Computed values

Ba3GeS5 (space group No. 62) | HSE | unit-cell edge length a 12.106 Å | unit cell dimension b 9.571 Å | cell parameter along the c axis 8.691 Å [observed: a = 12.053, b = 9.55, c = 8.598 Å (296 K, diffraction, on the paper's own axes)]
1T-VSe2 | LAK | unit-cell edge length a 3.485 Å | cell parameter along the c axis 6.471 Å [observed: a = 3.355, c = 6.134 Å (CdI2 type)]